Calculated properties

| formula | space group | system | functional | result | measured |
|---|---|---|---|---|---|
| GeSnO3 | Amm2, no. 38 | pressurized to 7.5 GPa | PBE | a 3.934 Å; b-axis lattice constant 5.752 Å; length of lattice vector c 5.735 Å; density 6.126 g cm⁻³; avg. NN distance rNN 1.964 Å; distance from tin to the closest atom in its first coordination shell 1.983 Å | - |
| TaTi2W4Al | P4/mmm, no. 123 | - | MACE-MPA-0 (machine-learned potential) | volume 16.0 Å³ per atom | - |
| CoPtGeSi | Pm, no. 6 | ε_biax = -1.5% in the (001) plane | PET-OMat-S (machine-learned potential) | elastic strain energy 5.665 meV/atom; average in-plane stress (tensile positive) -4.254 GPa | - |
| ordered AlP0.5As0.5 | R3m, no. 160 | - | HSE03 | theoretical direct gap Eg,dir 2.777 eV | - |
| YIn2AlN4 | I4/mmm, no. 139 | pressurized to 4 GPa | PBE | a 4.688 Å; length of lattice vector c 8.905 Å; density 6.814 g cm⁻³; avg. NN distance rNN 2.151 Å; distance from yttrium to the closest atom in its first coordination shell 2.344 Å; d_max from Y to its first coordination shell 2.465 Å | - |
| MgGeN2 | P3m1, no. 156 | -1.6% [0001] uniaxial strain | HSE06 | theoretical band gap 1.21 eV | MgGeN2 (Pna21): band gap 4.28 eV (film, optical transmittance) |
| HfZrNb2O8 | Amm2 | +1% biaxial strain in the (001) plane | PBEsol | volume 10.8 Å³ per atom | - |
| Cd3HgSTe3 | Pm, no. 6 | - | PBEsol | volume 31.6 Å³ per atom | - |
| face-centered cubic Ag | - | - | r²SCAN | K0 103 GPa | bulk modulus 101 GPa (fcc, 298 K) |
| Si3Ge2Sn | P3m1, no. 156 | ε_biax = +2.4% in the (0001) plane | LDA | elastic strain energy 13.61 meV/atom; average in-plane stress (tensile positive) 3.872 GPa | - |
| TaWMo2P4 | Pmm2, no. 25 | ε_biax = +1.6% in the (001) plane | PBE | volume 15.2 Å³ per atom | - |
| ordered In0.5Al1.5O3 | R3, no. 146 | ε_biax = -1.5% in the (11-20) plane | PBE+D3(BJ) | theoretical band gap 3.81 eV | - |
| α-WO3 | P4/ncc, no. 130 | ε_biax = -3% in the (100) plane | PET-OMAD-S (machine-learned potential) | elastic strain energy 17.92 meV/atom; average in-plane stress (tensile positive) -7.658 GPa | - |
| HfNb2MoN4 | P2/m | +3% biaxial strain in the (001) plane | PBE | electronic DOS in a window of about ±0.2 eV centered on the Fermi energy 0.345 states/eV per atom | - |
| TaNb3As2P2 | Pmm2, no. 25 | - | PET-OMat-S (machine-learned potential) | softest optical mode frequency at q = 0 (negative if unstable) 74.26 cm⁻¹ | - |
| gamma-Ge3N4 | Fd-3m | +1.5% biaxial strain in the (001) plane, other dimensions held | r2SCAN0 | theoretical band gap 4.21 eV | - |